First-principles data

NiAuCu₂ intermetallic [R3m] by hybrid DFT (HSE06) → theoretical Eg 0.00 eV
ordered Mg₀.₅Zn₀.₅S₀.₂₅Se₀.₇₅ [P3m1], uniaxially strained by +1% along [112̄0] by B1WC → theoretical Eg 2.53 eV
delafossite AgAlO2 [R-3m] by hybrid DFT (HSE06) → theoretical Eg 2.83 eV [observed: band gap 3.2 eV (3-layer polytype, powder, diffuse reflectance)]
Ba2OsBiO6 [R-3] by hybrid DFT (HSE06) (remark: not the ground state) → theoretical Eg 2.19 eV